DFT results

r2SCAN gives the Fe<sub>13</sub>Ga<sub>3</sub> (100) surface [Pm-3m, cubic] (remark: on the Fe side of (100), next to Fe) an activation barrier E<sub>a</sub> for dissociative adsorption of NH<sub>3</sub>(g) calculated with the r2SCAN functional of 0.20 eV, a r2SCAN E<sub>act</sub> for NH<sub>3</sub>_ads dissociation of 0.95 eV, an energy of the NH<sub>3</sub> dissociation transition state with the r2SCAN functional of 0.196 eV and a dissociative chemisorption energy of NH<sub>3</sub> with fragments on neighbouring sites at the r²SCAN level of -1.22 eV.

r2SCAN gives Zr<sub>3</sub>GeSi [Cmmm, orthorhombic] a magnetization M of 0.0 μB/atom.

r2SCAN predicts that the (101) surface of orthorhombic YF3 [Pnma] has an E<sub>vac</sub> − E<sub>VBM</sub> of 9.2 eV.

r2SCAN gives MgRh<sub>2</sub>Sb [Fm-3m, cubic] an E<sub>f</sub> of -0.5 eV atom⁻¹.

r2SCAN predicts that Cr<sub>3</sub>AlC<sub>2</sub> [P6<sub>3</sub>/mmc, hexagonal] has a site magnetic moment (max.) of 1.80 Bohr magnetons, a saturation magnetic polarisation J<sub>s</sub> of 0.42 T, a magnitude of the spin polarization at the Fermi level of 8 % and an energy gain of the FM state over the most stable alternative spin configuration of -30 meV per magnetic atom.

r2SCAN predicts that the Sm<sub>2</sub>Ir<sub>2</sub>Cd (011) surface [Immm, orthorhombic] has a γ<sub>surf</sub> of 1.3 J m⁻².

r2SCAN gives the Ba<sub>2</sub>SrV<sub>2</sub>O<sub>8</sub> (0001) surface [R-3m, rhombohedral] an E<sub>vac</sub> − E<sub>VBM</sub> of 4.4 eV.

PBEsol gives Sr3PbZr4(AsO4)8 [C2] a crystal density of 4.52 g/cm3 and an energy relative to competing phases of 54 meV per atom.

DD-RSH-CAM with spin-orbit coupling gives ZnMoTeO<sub>6</sub> [P2<sub>1</sub>2<sub>1</sub>2, orthorhombic] a calculated E<sub>g</sub>^dir − E<sub>g</sub> (DD-RSH-CAM) of 0.13 eV.

r2SCAN predicts that the Rb<sub>2</sub>Se<sub>2</sub>O<sub>5</sub> (100) surface [P1, triclinic] has a γ<sub>surf</sub> of 0.1 J m⁻².

r2SCAN+rVV10 predicts that CuCd<sub>2</sub>GaTe<sub>4</sub> [I-42m, tetragonal] has a B<sub>0</sub> of 49 GPa.

r2SCAN, against HSE06's band edges predicts that fluorine at an interstitial site in BaSr<sub>3</sub>Ti<sub>4</sub>O<sub>12</sub> [I4mm, tetragonal] has a donor depth below E<sub>c</sub> of 1.26 eV, an acceptor ionisation energy (E<sub>A</sub> − E<sub>V</sub>) of 2.08 eV and an ionisation energy of the defect's deepest level with respect to the closer band edge of 1.26 eV.

HSE06 predicts that Mg<sub>2</sub>Al<sub>2</sub>Po<sub>5</sub> [P-3m1, trigonal] has a calculated direct gap E<sub>g</sub>^dir of 0.26 eV and a calculated E<sub>gap</sub> with SO coupling of 0.00 eV.

r2SCAN gives LaPtO3 [P21/c] a magnetization M of 0.0 μB/atom.

r2SCAN gives the LaPt<sub>2</sub>Al<sub>2</sub> (201) surface [P4/nmm, tetragonal] an electron work function of 3.6 eV.

r2SCAN predicts that SrHgGe [P6<sub>3</sub>mc, hexagonal] has a G-modulus of 30 GPa and a Young's modulus of 73 GPa.

r2SCANh predicts that Tl<sub>2</sub>Cu<sub>2</sub>SnTe<sub>4</sub> [Fmm2, orthorhombic] has a calculated electronic band gap of 0.9 eV.

r2SCAN predicts that Dy<sub>2</sub>Rh<sub>12</sub>As<sub>7</sub> [P-3, trigonal] has an E<sub>f</sub> of -0.8 eV atom⁻¹.

r2SCAN gives AgHg2AlSe4 [I-42m] a magnetization M of 0.0 μB/atom.

When Sr2Ta2O7 (Cmcm) is measured, the band gap is 4.5 eV and the band gap is 4.55 eV (powder). HSE06 gives Sr<sub>2</sub>Ta<sub>2</sub>O<sub>7</sub> [Fd-3m, cubic] a calculated direct gap E<sub>g</sub>^dir of 3.08 eV and a calculated E<sub>gap</sub> with SO coupling of 3.02 eV.

r2SCAN predicts that the Gd<sub>2</sub>Ni<sub>2</sub>Zn (201) surface [P4/mbm, tetragonal] has an electron work function of 3.3 eV.

HSE06 gives Hf<sub>4</sub>ZnN<sub>2</sub> [Cmcm, orthorhombic] a calculated electronic band gap of 0.0 eV.

r2SCAN+rVV10 gives Ag<sub>2</sub>GeSeS<sub>2</sub> [Cmc2<sub>1</sub>, orthorhombic] a B<sub>0</sub> of 55 GPa.

r2SCAN+rVV10 gives the (010) surface of SbAsSe3 [P21/c] an E<sub>vac</sub> − E<sub>VBM</sub> of 5.5 eV.

r2SCAN gives the Ce<sub>2</sub>NiN<sub>3</sub> (103) surface [Immm, orthorhombic] a H adsorption energy (r2SCAN) of -0.90 eV, a S adsorption energy (r2SCAN) of -0.95 eV and a r2SCAN adsorption energy of H relative to that of S of 0.05 eV.

r2SCAN gives LiGe<sub>2</sub>P<sub>3</sub> [Cmc2<sub>1</sub>, orthorhombic] a magnetization M of 0.0 μB/atom.

r2SCAN+rVV10 gives NiOsSb<sub>4</sub> [C2/m, monoclinic] a B<sub>0</sub> of 115 GPa.

r2SCANh gives YBi<sub>24</sub>Ga<sub>7</sub>O<sub>48</sub> [Cm, monoclinic] a calculated direct gap E<sub>g</sub>^dir of 3.39 eV, a calculated E<sub>gap</sub> with SO coupling of 3.00 eV and a crystal density of 8.45 g/cm3.

the study of doping limits (r2SCAN, against HSE06's band edges) predicts that CaWO<sub>4</sub> [I4<sub>1</sub>/a, tetragonal] has a Fermi-level limit for hole doping, measured upward from the top of the valence band of 1.40 eV and an n-type pinning energy below the CBM of 0.49 eV.

r2SCAN predicts that LaSm<sub>3</sub>O<sub>6</sub> [Cm, monoclinic] has a cell volume per atom of 15 Å³ per atom.

Experimentally, Ba2P2Se6 (P21/c) has a volume of 28.68 Å³/atom (diffraction). r2SCAN predicts that Ba<sub>2</sub>P<sub>2</sub>Se<sub>6</sub> [P2<sub>1</sub>/c, monoclinic] has a cell volume per atom of 30 Å³ per atom.

r2SCAN predicts that Sc<sub>2</sub>Mo<sub>3</sub>Si<sub>4</sub> [Pnma, orthorhombic] has an E<sub>f</sub> of -0.7 eV atom⁻¹.